Calculated properties

At the r²SCAN level, monoclinic BaZrAsPO8 (Cm) shows a mean atomic volume of 15.5 Å^3/atom. At the PET-OMAD-S (machine-learned potential) level, tetragonal RbLiCdSe2 (I-4m2) shows a mean atomic volume of 26.1 Å^3/atom. At the GGA-PBEsol level, WPd4 (I4/m) shows a mean atomic volume of 14.5 Å^3/atom. At the LDA level, monoclinic AsSBr (P21/m) shows a mean atomic volume of 23.5 Å^3/atom. In experiments on RuO2 (P42/mnm), the volume is 10.45 Å³/atom (diffraction). According to mBEEF, rutile-type ruthenia has a mean atomic volume of 10.4 Å^3/atom. At the PET-OMat-S (machine-learned potential) level, rhombohedral In4GaAsBi4 (R3m) shows a mean atomic volume of 36.8 Å^3/atom. At the GGA-PBEsol level, tetragonal Ti2WNbC4 (P4mm) shows a mean atomic volume of 10.3 Å^3/atom. At the optPBE-vdW level, Y2AuAg (Fm-3m) shows a mean atomic volume of 23.7 Å^3/atom. At the LDA level, cubic K2PbZnF6 (Fm-3m) shows a mean atomic volume of 16.0 Å^3/atom. Experimentally, unstrained MgAgSb (I-4c2) has a volume of 22.27 Å³/atom (diffraction). At the SCAN level, beta-magnesium silver antimonide ((100)-plane biaxial strain: +2.25%) shows a mean atomic volume of 22.5 Å^3/atom. At the optB86b-vdW level, Ca2AsSb2 (Immm) shows a mean atomic volume of 26.9 Å^3/atom. According to optB86b-vdW, Nb2Pd (I4/mcm) (-2.4% biaxial strain in the (001) plane) has a mean atomic volume of 16.8 Å^3/atom. At the r2SCAN+SOC level, orthorhombic BaAgZn2Ga (Imm2) shows a mean atomic volume of 22.6 Å^3/atom. At the HSE level, rhombohedral BaPdAgZn (R3m) shows a mean atomic volume of 25.4 Å^3/atom. Measurements on unstrained SiS2 (I-42d) find a volume of 21.34 Å³/atom (diffraction). At the r2SCAN+D3(BJ) level, CdI2-type silicon(IV) sulfide (P-3m1) (uniaxial strain ∥ [11-20]: -0.5%) shows a mean atomic volume of 18.0 Å^3/atom. According to GGA-PBEsol, hexagonal Cs2CdHgSb2 (P-6m2) has a mean atomic volume of 39.3 Å^3/atom.